DFT results

Compound; Space group; System; Theory; Remark; Result; expt.
monoclinic MgCdCaO₃; C2/m; -; PBEsol; -; electron effective mass m* 0.32 m_e; -
AuSb2; Pa-3; (001) surface, 10.0 Å film; PET-OMat-S (machine-learned potential); -; E_surf 0.28 J/m^2; -
orthorhombic ordered Ta₁.₅Nb₀.₅O₅; Amm2; neutral Nbᵢ, 28-atom cell, from the pure elements; WC; doubtful: it includes the strain energy of another functional's geometry; ΔEf 2.62 eV; -
trigonal GaAlNAs; P3m1; -; PBEsol; doubtful; average DOS within approximately ±0.4 eV of the Fermi level 0.145 states/eV per atom; -
tetragonal ordered PbTe₀.₅S₀.₅; P4/mmm; -; r²SCAN; doubtful: it includes the strain energy of another functional's geometry; ΔHf -0.49 eV/atom; -
rhombohedral GeSi₂C₂; R3m; In_Si (next to 3 C), 8.33% In; PBEsol; -; average DOS within approximately ±0.4 eV of the Fermi level 0.085 states/eV per atom; -
orthorhombic IrCuAl₂; Cmme; (110)-oriented surface, 10.8 Å film; rev-vdW-DF2; -; average DOS within approximately ±0.2 eV of the Fermi level 0.312 states/eV per atom; -
orthorhombic MnCo₂Ni; Pmm2; (110)-oriented surface, 4.1 Å film; r²SCAN+rVV10; doubtful: it includes the strain energy of another functional's geometry; E_surf 2.33 J/m^2; -
Y2CoGa8; P4/mmm; In substituting for Ga (site 3 of 3), 6.25% In; r²SCAN; -; average DOS within approximately ±0.4 eV of the Fermi level 0.318 states/eV per atom; -
orthorhombic FeNiB₂; Pmn2₁; (010)-oriented surface, 5.1 Å film; PBEsol; -; WF 4.59 eV; -
trigonal Mg₂SnZn₃S₃Se₃; P31m; (101̄0)-oriented surface, 18.1 Å film; PBE; -; E_surf 0.19 J/m^2; -
rhombohedral manganese monosulfide; R3̄m; -; LDA; -; highest spin magnetic moment among all atomic sites 3.975 μB; MnS (α, Fm-3m): ordered moment 5 μB (for Mn, low temperature, neutron diffraction)
rhombohedral ordered PbS₀.₅Se₀.₅; R3̄m; neutral Se_S, 28-atom cell; PBE; -; "calculated largest spacing between adjacent energy levels near the Fermi level 0.426 eV; calculated E_LUMO − E_HOMO 0.426 eV"; undoped PbS0.5Se0.5 (alloy, Fm-3m): band gap 0.33 eV (300 K)
tetragonal ordered RbCl₀.₅Br₀.₅; P4/mmm; (110)-oriented surface, 8.7 Å film; PW91; -; conduction band minimum below the vacuum level 1.68 eV; -
monoclinic Pb₆S₃SeTe₂; P2/m; -; PET-OMat-S (machine-learned potential); -; cell volume per atom 30.3 Å³ per atom; -
platinum; -; -; r²SCAN+D3(BJ); -; calculated energy band gap 0.00 eV; band gap 0 eV (a metal, no gap)
monoclinic ordered Sn₀.₅Ge₀.₅Sb₂Te₄; Cm; freestanding sheet, 1 layer; PBE+D3(BJ); -; ΔHf -0.07 eV/atom; -
tetragonal ordered Ba₀.₅Sr₀.₅TiO₃; I4mm; -; LAK; -; calculated energy band gap 2.40 eV; Ba0.5Sr0.5TiO3 (alloy, Pm-3m): band gap 3.46 eV (film, optical absorption edge)
wolfram; -; -; PBEsol; -; "average DOS within approximately ±0.2 eV of the Fermi level 0.453 states/eV per atom; ⟨vF⟩ 8.196 10⁵ m/s"; -
orthorhombic ordered Zr₀.₅Ti₀.₅Si₂; Amm2; neutral Vac_Si (site 1 of 4), 30-atom cell, from the pure elements; MACE-MPA-0 (machine-learned potential); -; ΔEf 1.24 eV; -
orthorhombic tridymite (SiO2); C2221; (110) surface, 4.4 Å film; PBE+D3(BJ); -; conduction band minimum below the vacuum level 3.06 eV; SiO2 (amorphous): electron affinity 0.9 eV (300 K, approximate)
orthorhombic Ta₂CuAl; Pmmm; -; PBEsol; -; "polycrystalline transverse sound velocity 2.425 km s⁻¹; elastic Debye temperature θD 325.3 K"; -
bcc Fe; Im-3m; (110) surface, 9.8 Å film; PBEsol; -; "mean nearest-neighbor separation 2.406 Å; slab thickness between the outermost nuclei 7.860 Å; separation of the closest pair of atoms 2.405 Å"; -
Ge3Si13; Cm; P substituting for Si (site 7 of 13), 3.85% P; PBE; -; calculated E_LUMO − E_HOMO 0.000 eV; -